Crystal; Symmetry; System; Method; Remark; Result; experiment
ordered Cd0.6Zn0.4Te; No. 8; -; HSE06 hybrid DFT; doubtful: the k-mesh, or the interpolation on it, may be too coarse; computed Eg 1.71 eV; Cd0.6Zn0.4Te (alloy, F-43m): band gap 1.84 eV (film, 4.5 K, exciton photoluminescence plus binding energy)
α-Zn3P2; No. 137; biaxially strained by -2% in the (001) plane; HSE06 hybrid DFT; -; computed Eg 1.12 eV; unstrained Zn3P2 (tetragonal, P42/nmc): band gap 1.5 eV (direct)
In3AuAl3Ge2; No. 189; -; r2SCAN meta-GGA; -; enthalpy of formation 0.00 eV per atom; -
Ti3TaSn2; No. 164; -; DFT (PBEsol); -; cell volume per atom 17.7 Å^3/atom; -
hexagonal WSi2; No. 180; uniaxial [1-100] strain of +0.8%; PET-MAD-S 1.6 (machine-learned potential); -; cell volume per atom 13.3 Å^3/atom; unstrained WSi2 (I4/mmm): volume 13.48 Å³/atom (diffraction)
KCN; R3m; at 20 GPa; TM; -; hole effective mass mh* harmonically averaged over directions 2.605 mₑ; -
Y2CoIr2Ni; No. 12; -; MACE-MPA-0 (machine-learned potential); -; lowest optical-branch frequency at the BZ center (negative for an imaginary mode) 83.88 cm⁻¹; -
Ta6W5Nb; No. 71; -; HISS; -; cell volume per atom 16.9 Å^3/atom; -
Ga5AlN3As3; P3m1; -; PET-OMAD-S (machine-learned potential); -; lowest optical-branch frequency at the BZ center (negative for an imaginary mode) 37.26 cm⁻¹; -
IrAgCu2Al4; P3m1; -; r2SCAN meta-GGA; -; "unit cell dimension a 4.196 angstrom; c-axis lattice parameter 7.843 angstrom; mass per unit volume 7.430 g cm⁻³; mean NN distance 2.526 angstrom"; -
GdInS2; R-3m; -; revPBE0; -; net magnetization 1.75 μB/atom; -
Ti2GaC; R3m; -2% uniaxial strain along [1-100]; r2SCAN+SOC; -; computed Eg 0.00 eV; -